Simulation summary

At the r²SCAN level, Ga2SiTe (space group P-4m2) shows a theoretical band gap of 0.52 eV.

At the r²SCAN level, Ti$_{2}$NiSi$_{2}$ (titanium nickel silicide) (space group C2/m, monoclinic) shows a theoretical band gap of 0.00 eV.

At the HSE level, BaSm$_{2}$O$_{4}$ (barium samarium oxide) (space group Pnma, orthorhombic) (remark: 4f levels left out) shows a theoretical band gap of 4.63 eV.

At the an optimally tuned hybrid with spin-orbit coupling level, chalcopyrite BeGeN$_{2}$ shows a theoretical band gap of 4.98 eV. Measurements on BeGeN2 (Pmc21) find a band gap of 4.9 eV (powder, diffuse reflectance).

At the r²SCAN level, CaCuF$_{5}$ (calcium copper fluoride) (space group C2/c, monoclinic) shows a theoretical band gap of 1.42 eV.

According to r²SCAN, Ge$_{32}$Si$_{31}$Ta (space group P$\bar{4}$3m, cubic) has a theoretical band gap of 0.14 eV.

At the QSGW level, SnTa$_{2}$O$_{6}$ (tin tantalum oxide) (space group Pnma, orthorhombic) shows a theoretical band gap of 4.20 eV.

At the r²SCAN+U level, CoMgO$_{7}$P$_{2}$ (space group C2, monoclinic) shows a theoretical band gap of 3.88 eV.

At the r²SCAN+rVV10 level, Rb$_{4}$HgSe$_{3}$ (rubidium mercury selenide) (space group Cc, monoclinic) shows a theoretical band gap of 1.98 eV.

According to G0W0 with spin-orbit coupling, Ge$_{4}$Se$_{6}$Si (space group Cc, monoclinic) has a theoretical band gap of 1.79 eV.

According to an optimally tuned hybrid with spin-orbit coupling, Ba$_{3}$Sc$_{2}$O$_{6}$ (barium scandium oxide) (space group I4/mmm, tetragonal) has a theoretical band gap of 4.12 eV.

At the r²SCAN+rVV10 level, BaCaHgTe3 (space group Cmcm) shows a theoretical band gap of 1.23 eV.